DFT results

chalcopyrite AgInSe₂ (No. 122) | r²SCAN+rVV10 | average volume per atom 27.6 Å^3/atom; vs measured: volume 27.00 Å³/atom (diffraction)
Sc₁₀Ge₃Sb₃ (No. 38) | r2SCAN | average volume per atom 21.5 Å^3/atom
Zr₃Te₂S₄ (No. 156) | HSE06+D3 | average volume per atom 23.5 Å^3/atom
Hg₂ZnSe₃ (No. 9) | r²SCAN+rVV10 | average volume per atom 26.6 Å^3/atom
La₂SnTe (No. 15) | r²SCAN+rVV10 | average volume per atom 34.9 Å^3/atom
SrCaYBiO₆ (No. 2) | r2SCAN | average volume per atom 14.4 Å^3/atom
K₂Sn(SeO₄)₂ (No. 166) | r2SCAN | average volume per atom 15.0 Å^3/atom
Ca₂LaGa₄ (No. 71) | r2SCAN | average volume per atom 25.4 Å^3/atom
SrCu₂O₂ (No. 141) | r²SCAN+rVV10 | average volume per atom 14.3 Å^3/atom
Sc₂CoIn (No. 123) | r2SCAN | average volume per atom 19.1 Å^3/atom
InSb₂Te₄ (No. 166) | r²SCAN+rVV10 | average volume per atom 31.7 Å^3/atom
NaAl(SO₄)₂ (No. 12) | r²SCAN+rVV10 | average volume per atom 11.3 Å^3/atom